First-principles data

When SnNiMnLi (F4̄3m) is calculated with r2SCAN, the enthalpy of formation is -0.32 eV/atom. We ran r2SCAN on InCeCs₂Cl₆ (Fm3̄m) and found that its enthalpy of formation is -2.18 eV/atom. We ran r2SCAN on ZnAuTa (F4̄3m) and found that its total magnetic moment per atom is 0.00 μB per atom. When Al₂NiLi₂O₅ (Cm) is calculated with r2SCAN, the mass density is 4.24 g/cm³, the formation energy ΔEcp relative to the most competing phases is 59 meV atom⁻¹ and the cohesive energy is 5.47 eV/atom. When FeO₂ (I4₁/amd) is calculated with r2SCAN+U, the enthalpy of formation is -1.13 eV/atom. We ran r2SCAN on antifluorite K2ReCl6 (Fm-3m) and found that its total magnetic moment per atom is 0.00 μB per atom. We ran r2SCAN+U on Sn₂MnLi₃O₇ (C2/c) and found that its total magnetic moment per atom is 0.00 μB per atom. We ran r2SCAN on Mn₂HfSi₂ (I4/mmm) and found that its largest local moment is 2.26 μB, its saturation magnetization is 0.71 T, its magnitude of the spin polarization at the Fermi level is 10 % and its energy of the lowest non-ferromagnetic order relative to the ferromagnetic state is 21 meV per magnetic atom. We ran r2SCAN on K2SnSe3 (C2/m) and found that its calculated energy band gap is 1.97 eV. We ran r2SCAN+U on Cr₂BiAsO₆ (R3) and found that its enthalpy of formation is -1.88 eV/atom. We ran r2SCAN on Be2PtS3 (P-4m2) and found that its mass density is 5.40 g/cm³, its formation energy ΔEcp relative to the most competing phases is 8 meV atom⁻¹ and its cohesive energy is 4.68 eV/atom. We ran r2SCANh on Ti₃Mg₈Ca₈Si₅O₃₂ (Pm) and found that its enthalpy of formation is -3.24 eV/atom. When Sb₂C₆AsF₉ (P1) is calculated with r2SCAN+rVV10, the enthalpy of formation is -1.61 eV/atom. We ran r2SCAN on Mn2ReO6 (P42/mnm) and found that its average volume per atom is 10.4 Å^3/atom. We ran r2SCAN+rVV10 on GdNa₃Br₆ (R3̄) and found that its first-step Na extraction capacity is 114 mAh/g and its first-step Na uptake capacity is 19 mAh/g. When CdMg₃Te₄ (P4̄m2) is calculated with r2SCAN+rVV10, the average volume per atom is 33.7 Å^3/atom. When AlInPoTe₄ (I4̄) is calculated with HSE06, the calculated minimum direct band gap is 2.05 eV. When Cs2AgAuS2 (C2/m) is calculated with r2SCAN+rVV10, the total magnetic moment per atom is 0.00 μB per atom. When Fe₅O₈ (C2/m) is calculated with r2SCAN, the mass density is 4.84 g/cm³, the formation energy ΔEcp relative to the most competing phases is 72 meV atom⁻¹ and the cohesive energy is 5.10 eV/atom. We ran r2SCAN+rVV10 on Ni₃K₂O₄ (R3̄m) and found that its enthalpy of formation is -1.28 eV/atom. When CaZnC₂O₆ (R32) is calculated with r2SCAN, the enthalpy of formation is -1.96 eV/atom. When LiRhB (Fddd) is calculated with r2SCAN, the enthalpy of formation is -0.32 eV/atom. We ran PBE on InAuPtLu (F4̄3m) and found that its total magnetic moment per atom is 0.00 μB per atom. When GaScI₆ (R3) is calculated with r2SCAN+rVV10, the mass density is 4.92 g/cm³, the formation energy ΔEcp relative to the most competing phases is 62 meV atom⁻¹ and the cohesive energy is 2.92 eV/atom. We ran r2SCAN+rVV10 on VAg₃S₄ (P4₂/n) and found that its enthalpy of formation is -0.40 eV/atom. When LaKF₄ (I4₁/amd) is calculated with r2SCAN+rVV10, the total magnetic moment per atom is 0.00 μB per atom. We ran r2SCAN+rVV10 on MnCs₂F₆ (Fm3̄m) and found that its mass density is 4.22 g/cm³, its formation energy ΔEcp relative to the most competing phases is -58 meV atom⁻¹ and its cohesive energy is 4.21 eV/atom. Measurements on MnCs2F6 (Fm-3m) find a density of 4.068 g/cm³ (K2PtCl6 type, X-ray density). We ran r2SCAN on Li₂SiP₂ (I4̄2d) and found that its total magnetic moment per atom is 0.00 μB per atom. We ran PBEsol, at 300 K with vibrations on TaAcO₄ (C2/c) and found that its finite-temperature volume V at 300 K (DFT-PBEsol, vibrations included) is 14.65 Å^3/atom. When VBaO₂N (Cmc2₁) is calculated with PBE, the mass density is 4.50 g/cm³, the formation energy ΔEcp relative to the most competing phases is 19 meV atom⁻¹ and the cohesive energy is 5.96 eV/atom. When Co₂TiLi (Fm3̄m) is calculated with r2SCAN (remark: the magnetic order is undecided), the largest local moment is 0.74 μB, the saturation magnetization is 0.00 T, the magnitude of the spin polarization at the Fermi level is 0.0 % and the energy of the lowest non-ferromagnetic order relative to the ferromagnetic state is -1 meV per magnetic atom. When natisite-type VLi₂SiO₅ is calculated with PBE, the average volume per atom is 10.6 Å^3/atom. As measured, it has a volume of 9.98 Å³/atom (293 K, diffraction).